Computed values

orthorhombic TcNiSi2 in Ibam | r²SCAN | average volume per atom: 12.0 Å³ per atom
monoclinic NiPdF4 in P21/c | r²SCAN | maximum magnetic moment on an individual atom: 1.69 μ_B | magnetic polarization J: 0.00 T | ferromagnetic stabilization energy relative to the lowest competing magnetic order: -55 meV per magnetic atom
VO2 in Pca21, transition: Curie | r²SCAN+U fit to orders | mean-field estimate of the Curie point from Jij fitted to spin-configuration energies: 323 K | Curie-Weiss temperature from energy mapping: 323 K | spin-wave stiffness D from energy mapping: 331 meV Å²; vs experiment: VO2 (phase not stated): Curie-Weiss temperature = -629 K (metallic phase above 340 K, magnetic susceptibility)
cubic Fe2Pd6B in Fm-3m, (2 1 1) face | r²SCAN | work function Φ: 4.64 eV
rhombohedral Zn3GeO5 in R-3m | r²SCAN | theoretical energy band gap: 1.85 eV
monoclinic VF4 (vanadium tetrafluoride) in P21/c | r²SCAN | total magnetic moment per atom: 0.00 μB/atom
trigonal Mg3Rh2H12 in P-3 | HSE06 | theoretical energy band gap: 3.30 eV
tetragonal CuScGaPN4 in I-4 | r²SCAN | heat of formation: -0.82 eV/atom
triclinic Rb3K11(Se3)(PO4)4 in P1 | HSE06 | theoretical energy band gap: 2.11 eV
Ni3(PO4)2 in P21/c | r²SCAN+U | average volume per atom: 11.9 Å³ per atom; vs experiment: volume = 10.65 Å³/atom (diffraction)
triclinic Ge2WSe7 in P1 | r²SCAN+rVV10 | total magnetic moment per atom: 0.00 μB/atom
CoPd2ZrO6 in P2/m | r²SCAN+U (remark: the magnetic order is undecided) | total magnetic moment per atom: 0.30 μB/atom
trigonal MnCo2CuInSi in P3m1 | PET-OMat, harmonic, on a structure that the potential relaxed and DFT didn't | minimum optical mode frequency at Γ from a machine-learning force field (MLFF, imaginary modes negative): 13 1/cm | maximum phonon frequency at Γ from a machine-learned interatomic potential (no NAC): 326 1/cm | lowest phonon frequency at cell-doubling wavevectors from a machine-learning potential (negative if imaginary): 6 1/cm | largest imaginary phonon frequency from a machine-learning potential (given as negative, 0 if none): 0 1/cm | phonon ω_max (MLIP): 350 1/cm | average phonon frequency from a machine-learning interatomic potential: 197 1/cm
orthorhombic CuFe2O4 (copper(II) ferrite) in Pnma | r²SCAN+U | heat of formation: -1.37 eV/atom; vs experiment: CuFe2O4 (phase not stated): formation enthalpy = -231.35 kcal/mol (298 K)
Sr2Ga2Te5 in Pbca | r²SCAN | crystallographic density Dx: 4.92 g/cm3 | formation energy ΔEcp relative to the most competing phases: 111 meV per atom | E_coh: 3.33 eV/atom
orthorhombic CrBrCl2 in Cmcm | r²SCAN | heat of formation: -1.35 eV/atom
tetragonal Zn2AlP5 in I-4 | LAK | average volume per atom: 19.8 Å³ per atom
ScNb3Mn4Be4 in Pmm2 | r²SCAN | maximum magnetic moment on an individual atom: 2.85 μ_B | magnetic polarization J: 0.00 T | magnitude of the spin polarization at the Fermi level: 0.00 %
orthorhombic MoNi2Cu in Pmma | r²SCAN | average volume per atom: 11.9 Å³ per atom
Gd2IrO5 in Immm | r²SCAN | crystallographic density Dx: 9.80 g/cm3 | formation energy ΔEcp relative to the most competing phases: 237 meV per atom | E_coh: 6.14 eV/atom | density of states at the Fermi energy: 0.23 per eV per atom
tetragonal Mg2SnPBr3 in P4/nmm | r²SCAN+rVV10 | crystallographic density Dx: 3.79 g/cm3 | formation energy ΔEcp relative to the most competing phases: 306 meV per atom | E_coh: 3.07 eV/atom | density of states at the Fermi energy: 0.28 per eV per atom
monoclinic LaMg3N3 in P2/c | r²SCAN | theoretical direct gap Eg^dir: 1.22 eV
monoclinic Y4MnFe2GaO12 in P21/c | r²SCAN | heat of formation: -2.90 eV/atom
tetragonal TiTaBi2 in P4/nmm | r²SCAN+rVV10 | maximum magnetic moment on an individual atom: 1.18 μ_B | magnetic polarization J: 0.00 T | magnitude of the spin polarization at the Fermi level: 0.00 % | ferromagnetic stabilization energy relative to the lowest competing magnetic order: -45 meV per magnetic atom
orthorhombic BiPtRhIrO6 in Cccm | the RPA on the bulk modulus (on r²SCAN's orbitals) | bulk modulus in the random-phase approximation: 217 GPa
orthorhombic SrMn2Ge in Cmcm | r²SCAN | maximum magnetic moment on an individual atom: 4.13 μ_B | magnetic polarization J: 0.00 T | magnitude of the spin polarization at the Fermi level: 0.00 % | ferromagnetic stabilization energy relative to the lowest competing magnetic order: -213 meV per magnetic atom
Hf2TiO5 in P1 | r²SCAN+U | crystallographic density Dx: 8.33 g/cm3 | formation energy ΔEcp relative to the most competing phases: 53 meV per atom
orthorhombic SrSc2SiO6 in Cmc21 | r²SCAN | total magnetic moment per atom: 0.00 μB/atom
Nb5Si2 in P21/m | PET-MAD, harmonic, on a structure that the potential relaxed and DFT didn't | minimum optical mode frequency at Γ from a machine-learning force field (MLFF, imaginary modes negative): 38 1/cm | maximum phonon frequency at Γ from a machine-learned interatomic potential (no NAC): 437 1/cm | lowest phonon frequency at cell-doubling wavevectors from a machine-learning potential (negative if imaginary): 19 1/cm | largest imaginary phonon frequency from a machine-learning potential (given as negative, 0 if none): 0 1/cm | phonon ω_max (MLIP): 437 1/cm | average phonon frequency from a machine-learning interatomic potential: 226 1/cm
monoclinic TcOsSb4 in P2/m, (0 1 0) face | r²SCAN | specific surface energy: 1.07 J m-2
ThSi in Cmcm | r²SCAN | heat of formation: -0.70 eV/atom; vs experiment: ThSi (orthorhombic, Pnma): formation enthalpy = -128 kJ/mol (298 K)
hexagonal TiCr2GeC2 in P63/mmc | r²SCAN | average volume per atom: 11.3 Å³ per atom